When Ca2LaRuO6 (P-1) (on the lattice of Ba2LaRuO6) is calculated with HSE06 (remark: doubtful: the cells may differ in a second way, such as a distortion that only some of them made, so their differences needn't come from the stated change), the calculated band gap is 2.50 eV.
We ran Stillinger-Weber (force field) on CdHg₄S₃Te₂ (Cm) and found that its incompressibility is 56 GPa.
We ran PBEsol on Ga₂AlP₃ (I4̄m2) (+1.5% biaxial strain in the (001) plane) and found that its elastic strain energy is 3.608 meV per atom and its average in-plane stress (σxx + σyy)/2 (tensile > 0) is 1.946 GPa.
When SrFeIrSe₆ (P312) is calculated with HSE06, the calculated band gap is 0.00 eV.
We ran WC on ordered Mo₀.₃₇₅W₀.₆₂₅ (C2) and found that its density of electronic states g(E) within roughly 0.2 eV on either side of the Fermi level is 0.529 states/eV per atom.
We ran HISS on TaNb5 (Cmmm) (on the lattice of TaMo5) and found that its density of electronic states g(E) within roughly 0.2 eV on either side of the Fermi level is 1.015 states/eV per atom.
We ran HSE06 on RuAl₅ (Pmmm) and found that its volume per atom is 15.0 Å³/atom.
When KTaO₃ (potassium tantalate) (Pm3̄m) (+2% uniaxial strain along [111]) is calculated with PBEsol, the volume per atom is 12.8 Å³/atom. In the lab, unstrained KTaO3 (Pm-3m) shows a volume of 12.69 Å³/atom (298 K, diffraction).
We ran GFN1-xTB (tight binding) on GaAl5P6 (P-4m2) and found that its volume per atom is 21.6 Å³/atom.
When Mn (manganese) (R3̄m) (at 5 GPa) is calculated with r²SCAN, the density of electronic states g(E) within roughly 0.2 eV on either side of the Fermi level is 1.274 states/eV per atom and the average Fermi velocity is 3.013 10⁵ m/s.
When CsCu₂BiCl₆ (R3̄) (-3% uniaxial strain along [0001]) is calculated with LDA, the elastic strain energy is 0.906 meV per atom and the uniaxial stress σ (positive in tension) is -0.288 GPa.
We ran mBEEF on Lu₂Pd₂PBiO₂ (P4mm) (remark: doubtful: it includes the strain energy of another functional's geometry) and found that its ΔEf is -1.85 eV per atom.
We ran PBEsol on MgZnSi₂As₄ (Pc) and found that its hole eff. mass (directional harmonic avg.) is 0.227 m₀, its modulus of rigidity (Hill average) is 33.19 GPa, its polycrystalline Young's modulus (Hill) is 85.62 GPa, its ν_VRH is 0.290 and its polycrystalline P-wave velocity is 5.207 km s⁻¹.
We ran HSE06 on Pb3SeO4I2 (Amm2) and found that its calculated lowest direct band-gap energy E_dir is 2.596 eV and its hole eff. mass (directional harmonic avg.) is 0.734 m₀.
We ran rVV10 on CuFeSe₂ (copper iron selenide) (P4̄m2) (on the lattice of MnFeSe2) and found that its frequency of the lowest Γ-point optical mode (negative values denote imaginary frequencies) is 115.4 1/cm.
When Sr2CdH6 (Fm-3m) is calculated with PBEsol, the hole eff. mass (directional harmonic avg.) is 0.239 m₀, the modulus of rigidity (Hill average) is 31.22 GPa, the polycrystalline Young's modulus (Hill) is 75.55 GPa, the elastic stiffness constant C11 is 82.57 GPa and the elastic stiffness constant C12 is 23.88 GPa.
We ran r²SCAN on K₄ZnSb₂ (R3̄m) (+2% biaxial strain in the (10-10) plane, other dimensions held) and found that its mean nearest-neighbor separation is 3.145 angstrom, its minimum first-shell distance around Zn is 2.488 angstrom and its first-shell Zn bond distance (max.) is 2.488 angstrom.
We ran SevenNet-l3i5 (machine-learned potential) on TiPd3Au2 (Cmmm) and found that its incompressibility is 138 GPa.
We ran HSE06 on HfTa₃Ga₂N₂ (P3m1) and found that its calculated band gap is 0.00 eV.
When Zn₃SiGe₂P₆ (C2) is calculated with r2SCAN+rVV10, the ΔEf is -0.28 eV per atom.
We ran r²SCAN on TaAlPt₃ (Cmcm) and found that its ΔEf is -0.84 eV per atom.
When ZrSe₂ (zirconium diselenide) (R3̄m) (on the lattice of ZrS2) is calculated with r2SCAN+D3(BJ), the mean nearest-neighbor separation is 2.651 angstrom and the mean Se-site bond distance (CN = 3) is 2.651 angstrom.
We ran LDA on chalcopyrite BeSiAs₂ and found that its volume per atom is 18.5 Å³/atom.
When ceria (CeO₂) (+1.5% uniaxial strain along [001]) is calculated with r²SCAN, the volume per atom is 13.5 Å³/atom. In experiments on unstrained CeO2 (Fm-3m), the volume is 13.20 Å³/atom (diffraction).
We ran r²SCAN on Li₂Ba₂ZrSe₃S₂ (C2/m) and found that its average distance from S to its 2 nearest neighbors is 2.604 angstrom and its average distance from Se to its 2 nearest neighbors is 2.482 angstrom.
We ran r²SCAN on Ca₂Cu₂SbAs (P6̄m2) and found that its frequency of the lowest Γ-point optical mode (negative values denote imaginary frequencies) is 64.69 1/cm.
When Zr2CSn (R-3m) is calculated with PBEsol, the volume per atom is 17.7 Å³/atom.
When YAt₃ (Cmcm) is calculated with r2SCAN+D3(BJ), the calculated density is 7.457 g/cm3, the mean nearest-neighbor separation is 3.190 angstrom, the length of lattice vector a is 4.226 angstrom, the length of lattice vector b is 14.52 angstrom, the c-axis lattice parameter is 10.44 angstrom and the mean Y-site bond distance (CN = 8) is 3.318 angstrom.
We ran HISS on YGaH₆ (R3̄m) and found that its frequency of the lowest Γ-point optical mode (negative values denote imaginary frequencies) is -625.5 1/cm.
We ran r²SCAN on CoPtW₂P₄ (P3̄m1) (on the lattice of CoNiW2P4) and found that its density of electronic states g(E) within roughly 0.2 eV on either side of the Fermi level is 0.271 states/eV per atom.
When VTi3Si2Ge2 (Pmmm) is calculated with LDA, the density of electronic states g(E) within roughly 0.2 eV on either side of the Fermi level is 0.680 states/eV per atom.
We ran GAM on InBr₂Cl (P1) (remark: doubtful: it includes the strain energy of another functional's geometry) and found that its ΔEf is -0.95 eV per atom.